[r2SCAN+rVV10] Cs2KPBr6 (space group P21/c): heat of formation = -1.3 eV atom⁻¹
[r²SCAN] La4Rh7Sb6 (space group Im-3m): mean atomic volume = 21 A^3/atom
[r²SCAN] LaAu2Sn2 (space group P4/nmm): density of states at the Fermi level = 0.40 per eV per atom
[r²SCAN] LaNiCuP2 (space group I-4m2): real permittivity ε′ at 633 nm = -0.01, absorptive part ε2 of the complex permittivity for 633 nm light = 10
[r2SCAN+rVV10] Rb2LiUSe4 (space group P2/m): conduction-band density-of-states effective mass = 9.7 m0, effective conduction band density of states (300 K) = 7.6e+20 cm^-3, CB1–CB2 separation within the CBM spin channel = 0.00 eV, hole effective mass = 2.2 m0, mh* (DOS) = 4.3 m0, valence-band effective DOS at 300 K = 2.3e+20 cm^-3
[r²SCAN] Sr2BiScO6 (space group P21/c): heat of formation = -2.7 eV atom⁻¹
[r2SCAN+rVV10 shifted to the HSE06 gap] TlPuSe2 (space group P63/mmc): zero-frequency electronic refractive index = 2.59, high-frequency relative permittivity = 6.71, n at 589 nm = 2.79, long-wavelength birefringence = 0.110, birefringence value (Δn) at λ = 589 nm = 0.227, photon energy hν at the 1 per micron onset of direct absorption = 2.55 eV
[r2SCAN+rVV10] BiI3 (space group P-31m): pressure coefficient of the band gap dE_g/dP = -163 meV/GPa, theoretical V(dE_g/dV) = 1.85 eV, theoretical derivative of the smallest direct gap with respect to ln V = 1.85 eV, bulk modulus under hydrostatic loading = 11.3 GPa; vs experimental value: BiI3 (trigonal BiI3-type (hR24), R-3): bulk modulus 11.7 GPa (high-pressure powder XRD)
[r²SCAN] Na2YPuO4 (space group P2/m): heat of formation = -2.9 eV atom⁻¹
[r²SCAN] La5CoAu2N (space group Cmc21): mean Bader atomic volume of lanthanum = 25.7 Å3, mean Bader atomic volume of cobalt = 24.3 Å3, mean Bader atomic volume of gold = 37.9 Å3, mean Bader atomic volume of nitrogen = 17.0 Å3
[r2SCAN+rVV10] Rb2PdBr3Cl (space group Amm2): b-axis electron effective mass = 0.61 m0, effective mass of electrons along the crystallographic c axis = 0.71 m0, electron m* (∥ a) = 9.2 m0
[r2SCAN+rVV10] NiMn2Se3 (space group P21/m): Ni 3d partial density of states at the Fermi level per eV per Ni atom = 0.81, Mn 3d partial density of states at the Fermi level per eV per Mn atom = 0.17, Se 4p partial density of states at the Fermi level per eV per Se atom = 0.30
[r²SCAN] La2Ir4Sn3Sb (space group P-4m2): real permittivity ε′ at 633 nm = 1.5, absorptive part ε2 of the complex permittivity for 633 nm light = 16
[r²SCAN] Sc2MgRh (space group Immm): real permittivity ε′ at 633 nm = 0.98, absorptive part ε2 of the complex permittivity for 633 nm light = 23
[r²SCAN] BiCu2O3 (space group P21/c): nearest-neighbour bond length d(Cu–O) = 1.82 Å, nearest-neighbour bond length d(Bi–O) = 2.28 Å
[r²SCAN] CeNiSi2 (space group Cmcm): number of electrons in occupied 3p states per Si atom = 2.8, normalized first moment of the occupied Si 3p projected density of states about EF = -3.39 eV
[r²SCAN] MnCu4Au (space group F-43m): local magnetic moment on Cu = 0.00 μB
[r²SCAN] ZrNbSi (space group P4/nmm): absorptive part of the interband relative permittivity at 3 eV = 19, absorptive part of the interband relative permittivity at 5 eV = 8.5
[r2SCAN+rVV10] Na3PuCl8 (space group P2): distance to the convex hull = 97 meV atom⁻¹, energy of cohesion = 3.36 eV atom⁻¹, density ρ = 2.94 g/cc
[r2SCAN+rVV10] BiIn2CrS6 (space group P21/m): elastic shear modulus = 19.2 GPa, Young's modulus E = 47.6 GPa, ν = 0.24, density ρ = 4.85 g/cc, bulk modulus under hydrostatic loading = 28.7 GPa, AU = 0.66
[r2SCAN+U] ZnCoAs2O7 (space group P21/c): maximum spin moment within an atomic sphere = 2.57 μB, energy of the lowest competing magnetic order relative to the lowest altermagnetic order = -0.3 meV per magnetic atom
[HSE06] K2SiS3 (space group P-1): theoretical minimum direct band gap = 4.02 eV, theoretical band-gap energy (incl. SOC) = 3.93 eV
[r²SCAN] Sc5Zr5Ge6 (space group Amm2): C11 = 204 GPa, C12 = 38.8 GPa, C13 = 39.4 GPa, C22 = 241 GPa, C23 = 80.5 GPa, C33 = 248 GPa
[r2SCAN+rVV10] SrZr2Se4 (space group Cmcm): CIELAB lightness L* = 60, a* (CIELAB colour) = -1, CIE b* = -2, C* = 2